Simulation summary

ZnBeSe2 [Pmc21], Zn_Be[0] defect, 32-atom cell by PBEsol -> computed largest Eg near the Fermi energy 2.294 eV, computed E_gap (HOMO-LUMO) 2.294 eV
HfSSe [P3m1], neutral S interstitial, 45-atom cell by r2SCAN+D3(BJ) -> max. displacement of host atoms 1.056 angstrom
Lu3YS4Te2 [C2] by PET-OMat-S (machine-learned potential) -> polycrystalline transverse sound velocity 2.082 km/s, Debye temperature derived from elastic moduli 224.8 K
ordered In0.4Al0.6Sb [I-4m2] by PET-MAD-S 1.6 (machine-learned potential) -> volume 31.6 A^3/atom
Ni3Co2As2, (010)-oriented slab, about 11 Å thick (on the ordered crystal's own axes), with Fe for the outermost Co by N12 -> vacuum work function 3.74 eV
V3Pd2 [I4/mmm], W substituting for V (13-fold site), 1 in 15 by PET-MAD-S 1.6 (machine-learned potential) -> substitutional energy 0.54 eV
Ti4Nb4Si5Ge3 [Pm] by HSEsol -> electronic density of states near the Fermi level (within about 0.4 eV) 0.384 states/eV per atom
ordered In0.5Ga0.5S0.5Se0.5 [P3m1], free-standing 2D crystal, 1 layer by rVV10 -> hole effective mass mh* harmonically averaged over directions 0.290 m_0
VCsI3(10-10) surface [P63/mmc], 13.8 Å film by r2SCAN+D3(BJ)-ATM (remark: not the ground state) -> magnetization M 0.60 Bohr magnetons per atom
VNbO5(0 1 0) surface [P21/m], 3.7 Å film by HSE06 -> surface energy per unit area 0.51 J/m^2
ScPb2BiO6 [P21/c] by N12 (remark: doubtful) -> electron effective mass 0.56 m_0
Ta2Mo [C2/m], (100) surface, 12.0 Å film by r2SCAN+SOC (remark: doubtful) -> electronic density of states near the Fermi level (within about 0.2 eV) 1.097 states/eV per atom
Ir2DySi2 [I4/mmm] by HSE12s -> electronic density of states near the Fermi level (within about 0.4 eV) 0.241 states/eV per atom, DOS spin polarization near EF 1.53 %, max. atomic spin moment ms 5.070 μB [lab value: ordered moment 10 μB (for Dy, neutron diffraction and Mössbauer study)]
α-iron disilicide, Ca_Fe defect, 1 in 8 by PBEsol -> electronic density of states near the Fermi level (within about 0.4 eV) 0.493 states/eV per atom, DOS spin polarization near EF 11.77 %, net spin magnetic moment per cell 1.817 μB, max. atomic spin moment ms 0.322 μB
CuAu5(10-10) surface [P-62m], 8.5 Å film by HSE06 -> vacuum work function 4.90 eV
CuBaP2O7 [P-1], V_O[0] defect (site 2 of 7), 44-atom cell by r2SCAN -> net spin magnetic moment per cell 4 μB, max. atomic spin moment ms 0.734 μB
Bi2Ba4O [P21/m], V_Ba[0] defect (site 3 of 3), 28-atom cell by DD-PBE0 (remark: doubtful: a hybrid seldom loses a moment, so this one has probably kept a false state from its start) -> computed largest Eg near the Fermi energy 0.580 eV, net spin magnetic moment per cell 0.000 μB, max. atomic spin moment ms 0.255 μB
Y2IrPd3Ga4 [P-4m2] by r2SCAN -> electronic density of states near the Fermi level (within about 0.4 eV) 0.515 states/eV per atom
NiTaSi(11-20) surface [R-3m], 7.7 Å film by MS-B86bl -> electronic density of states near the Fermi level (within about 0.2 eV) 0.734 states/eV per atom
Sn2PbS2Se(1 1 0) surface [Cmc21], 17.0 Å film by PBEsol (remark: doubtful: the cells may differ in a second way, such as a distortion that only some of them made, so their differences needn't come from the stated change) -> electron affinity 3.76 eV
Sc2Ge(0 0 1) surface [P4/nmm], 14.8 Å film by r2SCAN -> surface energy per unit area 0.99 J/m^2
W2TaB4 [Immm] by TM -> computed band gap 0.00 eV
WNb2CN2 [P-6m2] by PET-MAD-S 1.6 (machine-learned potential) -> bulk modulus 273 GPa
GaLaSe2 [Cmcm] by r2SCAN+rVV10 -> electronic density of states near the Fermi level (within about 0.2 eV) 0.140 states/eV per atom